Simulation summary

Formula & Symmetry & System & Method & Remark & Result & experimental value \\
\hline
Li4 Mg1 Si1 & #164 & - & r2SCAN & - & enthalpy of formation -0.19 eV per atom & - \\
CsAu2Bi2 & P21/m & - & HSE06 with spin-orbit coupling & - & Eg(HSE06) − Eg(HSE06+SOC) 0.00 eV & - \\
laffittite (AgHgAsS3) & - & - & evGW0 from r²SCAN & - & smallest direct gap from eigenvalue self-consistent GW0 2.40 eV & optical gap 1.9 eV (at an unstated temperature) \\
La2 Ni1 P1 & #63 & - & r²SCAN+rVV10 & - & enthalpy of formation -0.99 eV per atom & - \\
CsNaSe & P4/nmm & - & HSE06 & - & calculated VBM–CBM gap 3.11 eV & - \\
Ti5Sn2N3 & R-3m & - & r²SCAN+rVV10 & - & enthalpy of formation -1.37 eV per atom & - \\
Mn1 Na2 O2(100) surface & #15 & - & r2SCAN & on (100), O next to Mn and Na, H to Mn & dissociative chemisorption energy of H2O with fragments on neighbouring sites at the r²SCAN level -0.69 eV & - \\
O24 Pb8 Ti3 Zr5 & #6 & neutral vacant oxygen site (Va_O) & r2SCAN & - & net magnetic moment of the vacancy supercell relative to the pristine supercell 0.00 μB & - \\
Pd2 Sr1 Y1 & #11 & neutral vacant strontium site (Va_Sr) & r²SCAN+rVV10 & - & net magnetic moment of the vacancy supercell relative to the pristine supercell 0.00 μB & - \\
Ag2 Hg1 S2 Sn1 Te2(100) surface & #5 & - & the study of adsorption in HSE06+D4 (starting from r²SCAN+rVV10's structures) & - & E_ads of CO (HSE06+D4) -0.19 eV & - \\
Bi1 Ga1 Sn2 & #122 & - & r2SCAN & - & volume 33.8 A^3/atom & - \\
SiNF & Pmn21 & - & r²SCAN+rVV10 & - & B0 82 GPa & - \\
Ga4 Hg1 Sb4 Te1 & #31 & - & HSE06+D3 & - & net magnetization 0.00 μB per atom & - \\
ScIn2 & Cmmm & (010) surface & r2SCAN & on (010), N next to Sc, H to In and Sc & r2SCAN E_act for surface dissociation of NH3 (gas-phase initial state) 0.28 eV; r2SCAN E_act for NH3_ads dissociation 1.39 eV; r2SCAN transition-state energy for NH3 dissociation 0.278 eV & - \\
In6 Pt1 Sr1 & #123 & - & r²SCAN+rVV10 & metallic, and in good metals electrons carry most of the heat & r²SCAN Wiedemann-Franz electronic thermal conductivity κel at 300 K 42.00 W/m-K; Debye velocity vD 1.91 km s⁻¹; maximum speed of sound in any direction 3.46 km s⁻¹; lowest elastic wave velocity along any direction 1.57 km s⁻¹; characteristic acoustic impedance of the polycrystalline material 27.1 MRayl; κ_min (Cahill, 300 K) 0.42 W/m-K & - \\
Sr2Zn5Si3 & P4mm & (100) surface & r2SCAN & - & surface energy 0.99 J/m^2 & - \\
Ba8 O32 Ru1 Sr23 & #47 & - & r2SCAN & - & enthalpy of formation -2.77 eV per atom & - \\
Er1 Rh3 Zn2 & #164 & - & r2SCAN & - & enthalpy of formation -0.66 eV per atom & - \\
hexagonal BaAl2O4 & #173 & - & HSE06 & - & calculated smallest direct band-gap energy Eg,dir 5.85 eV; calculated Eg (with SOC) 5.80 eV & optical gap 6.5 eV (roughly, at 10 K, by ultraviolet excitation spectroscopy, on a powder) \\
Gd2 Ni2 Zn1(112) surface & #71 & - & r2SCAN & - & surface energy 1.22 J/m^2 & - \\
La2 Pt4 Si3 Zn1 & #115 & - & r2SCAN & - & B0 147 GPa & - \\
C4 Nb5 Zr1(11-1) surface & #12 & - & LDA & - & E_vac − EF 3.68 eV & - \\
Ti2ON2 & Cmc21 & - & r²SCAN+rVV10 & - & enthalpy of formation -2.04 eV per atom & - \\
NaGe2N3 & Cmc21 & - & HSE06+D3 & - & volume 11.8 A^3/atom & - \\
zircon-type LuVO4 & #141 & - & r2SCAN & - & self-trapped electron level depth 1.09 eV; stabilization energy due to electron self-trapping 0.24 eV & - \\
Cu32Hg15MnO64 & I-4 & - & r²SCAN+U & - & volume 11.0 A^3/atom & - \\
In7 P8 S8 Sc1 Zn8(13-1) surface & #1 & - & r2SCAN & - & surface energy 0.57 J/m^2 & - \\
Ag16 Cu8 P7 Ru1 Se32 & #1 & - & r2SCAN & the magnetic order is undecided & largest local moment 0.40 μB; saturation magnetization 0.01 T; energetic preference for ferromagnetism over the lowest-lying alternative ordering -1 meV per magnetic atom & - \\
Hf2 Sb3 Te1 & #58 & - & r²SCAN+rVV10 & - & enthalpy of formation -0.52 eV per atom & - \\
Ba1 H6 Li2 Sr1 & #123 & - & HSE06 & - & net magnetization 0.00 μB per atom & - \\
Y3Sc2Ge3 & P63/mcm & (10-12) surface & r2SCAN & - & surface energy 1.28 J/m^2 & - \\
Hg1 Mo1 O4 & #15 & - & r2SCAN & - & B0 72 GPa & - \\